PET-MAD-S 1.6 (machine-learned potential) gives Nb5MoC3P3 in P3m1 a ΔE_f of -0.62 eV atom⁻¹. DFT-PBEsol predicts that La4Mn3NiSi4 in Pmm2 has a ΔE_f of -0.58 eV atom⁻¹. TPSS predicts that ReMoNb2S8 in Pmm2, No. 25 (+0.8% [100] uniaxial strain) has a D(E) averaged from about 0.4 eV below to about 0.4 eV above E_F of 0.241 states/eV per atom. DFT-PBE predicts that CdBe3O4 in I-42m, No. 121 (at the lattice parameters of Be3MgO4) has a theoretical E_g^dir of 3.379 eV. PET-OMat-S (machine-learned potential) gives CoPd in R-3m (+2% uniaxial strain along [0001], other dimensions held) a strain-induced change in total energy of 4.921 meV/atom and a uniaxial stress σ (positive in tension) of 5.772 GPa. DFT-PBE gives hcp Au (+1% biaxial strain parallel to (11-20)) (remark: without LO-TO splitting) a highest-frequency Γ mode without LO–TO splitting of 128 cm^-1. In experiments on OsSi (P213), the volume is 13.22 Å³/atom (diffraction). DFT-r2SCAN predicts that FeSi-type OsSi has a V/N of 13.5 Å^3/atom. rVV10 predicts that Ge2Si3C3Sn2 in R3m, No. 160 (remark: doubtful: it includes the strain energy of another functional's geometry) has a ΔE_f of 0.39 eV atom⁻¹. PET-OMat-S (machine-learned potential) gives ordered HgS0.5Te0.5 in P3m1, No. 156 (under biaxial strain of +1% in the (0001) plane, other dimensions fixed) a lowest ω_opt(Γ) (< 0 if imaginary) of 18.43 cm^-1. SCAN predicts that PdTi in R-3m, No. 166 (remark: doubtful: it includes the strain energy of another functional's geometry) has a relative energy E_rel vs. the CsCl-type polymorph of 136.8 meV/atom. TPSS predicts that NiCoRuSi6 in I4mm, No. 107 (at 3 gigapascals) has a theoretical E_gap of 0.00 eV. DFT-PBE predicts that BaZrS2 in R-3m has a V/N of 23.5 Å^3/atom.